Simulation summary

We ran r2SCAN meta-GGA on cubic FeSi64 (space group P-43m) and found that its energy of formation is 0.0 eV/atom.
When Nd(ClO4)3 (space group P63/m) is calculated with r2SCAN meta-GGA, the energy of formation is -0.6 eV/atom.
We ran r2SCAN meta-GGA on V2IrC (space group R-3m) and found that its reflectance (450 nm) is 64 %, its reflectance (550 nm) is 62 %, its reflectance (633 nm) is 64 % and its reflectance (650 nm) is 65 %.
We ran r2SCAN meta-GGA on orthorhombic BaPt2Ga5 (space group Immm) and found that its unscreened plasma energy of free electrons is 4.87 eV, its least unscreened plasma energy over polarisations is 4.03 eV, its lowest plasmon is 12.82 eV, its plasmonic quality −ε1/ε2 at 633 nm is 0.47, its sunlight absorbed by an opaque piece is 37 % and its daylight through a 10 nm film is 24 %.
When orthorhombic Ba2AlSnTe5 (space group Cmc21) is calculated with r2SCAN+rVV10, the theoretical band gap is 0.0 eV.
When cubic Ta3W (space group Pm-3n) is calculated with r2SCAN meta-GGA, the states at Fermi level with spin-orbit coupling is 1.25 per eV per atom and the cohesive energy with spin-orbit coupling is 7.52 eV/atom.
We ran r2SCAN+U on Ra2LaCu2CoO7 (space group Pmmm) and found that its density is 7.84 g/cm³ and its formation energy with spin-orbit coupling is -2.087 eV/atom.
We ran r2SCAN+U on monoclinic Rb2MoCl2F4 (space group C2/m) and found that its Neel temperature is 1.5 K, its mean field temperature is 2.1 K, its Curie Weiss temperature is -0.90 K, its magnon bandwidth is 0.76 meV, its fastest magnon speed is 0.36 km/s and its slowest magnon speed is 0.15 km/s.
We ran r2SCAN+rVV10 on orthorhombic BaMgS2 (space group Pnma) and found that its volume is 26 Å³/atom.
When cubic V6NiPd (space group Pm-3) is calculated with r2SCAN meta-GGA, the states at the Fermi level is 0.94 per eV per atom.
We ran r2SCAN+U on trigonal CsBaPuBr6 (space group P-31c) and found that its net moment is 0.6 μB/atom.
When orthorhombic TaNiRhPd (space group Pmmm) is calculated with r2SCAN meta-GGA, the electrons per atom (filled shells, Pd 4d) is 9.2 and the band centre from the Fermi level (filled shells, Pd 4d) is -4.48 eV.
When HfFe4In (space group F-43m) is calculated with r2SCAN meta-GGA, the colour CIELAB (L*) is 79, the colour CIELAB (a*) is 2, the colour CIELAB (b*) is 7 and the colour CIELAB (C*) is 7.
We ran r2SCAN meta-GGA on rhombohedral V2MoCr (space group R-3m) and found that its resistivity times mean free path along worst axis is 10.1 ×10⁻¹⁶ Ω m².
When monoclinic BaTcO4Cl (space group C2/m) is calculated with r2SCAN meta-GGA, the electron density of states mass is 5.2 m_e, the effective density of conduction states at 300 K is 3e+20 per cm³, the distance to the next conduction band is 0.02 eV, the hole mass is 3.3 m_e, the hole density of states mass is 11 m_e and the effective density of valence states at 300 K is 9.4e+20 per cm³.
We ran r2SCAN meta-GGA on orthorhombic TiPdIn (space group Cmcm) and found that its states at the Fermi level per eV per atom of its element (Ti 3d) is 0.99, its states at the Fermi level per eV per atom of its element (Pd 4d) is 0.24, its states at the Fermi level per eV per atom of its element (In 5s) is 0.028 and its states at the Fermi level per eV per atom of its element (In 5p) is 0.23.
We ran r2SCAN meta-GGA on tetragonal Hf4NbIr3 (space group I4/mmm) and found that its electrons per atom (filled shells, Hf 5d) is 2.9, its band centre from the Fermi level (filled shells, Hf 5d) is -2.81 eV, its electrons per atom (filled shells, Nb 4d) is 4.7, its band centre from the Fermi level (filled shells, Nb 4d) is -1.34 eV, its electrons per atom (filled shells, Ir 5d) is 7.9 and its band centre from the Fermi level (filled shells, Ir 5d) is -3.39 eV.
We ran r2SCAN meta-GGA on La5Mg8Si8 (space group C2/m) and found that its theoretical band gap is 0.0 eV.
We ran r2SCAN+U on monoclinic NiWO4 (nickel tungsten oxide) (space group P21/c) and found that its Neel temperature is 29 K, its mean field temperature is 38 K, its Curie Weiss temperature is 3.9 K, its magnon bandwidth is 15 meV, its fastest magnon speed is 3.4 km/s and its slowest magnon speed is 2.8 km/s. As measured, NiWO4 (P2/c) has a Curie-Weiss temperature of -85 K (along b, by magnetic susceptibility, on a single crystal). As measured, NiWO4 (wolframite, P2/c) has a Néel temperature of 67 K.
When Ra2ScWO6 (space group R-3m) is calculated with r2SCAN+U, the mean electron mass is 0.95 m_e.
When trigonal La2Ni3PdGa2 (space group P3m1) is calculated with r2SCAN meta-GGA, the permittivity at 633 nm (ε1) is -1.1 and the permittivity at 633 nm (ε2) is 18.
When orthorhombic Ti4Sb2P (space group Pbam) is calculated with r2SCAN meta-GGA, the mean Bader basin volume (Ti) is 12.2 Å³, the mean Bader basin volume (Sb) is 30.7 Å³ and the mean Bader basin volume (P) is 23.2 Å³.
When rhombohedral Cu3ScSe3 (space group R-3) is calculated with r2SCAN meta-GGA, the elastic constant (C15) is -5.4 GPa.
When triclinic Pr(NH2SO3)3·2H2O (space group P-1) is calculated with r2SCAN+rVV10 shifted to the HSE06 gap, the refractive index at long wavelengths is 1.60, the electronic permittivity is 2.57, the refractive index at 589 nm is 1.61, the birefringence at long wavelengths is 0.026, the birefringence at 589 nm is 0.027 and the Abbe number is 75.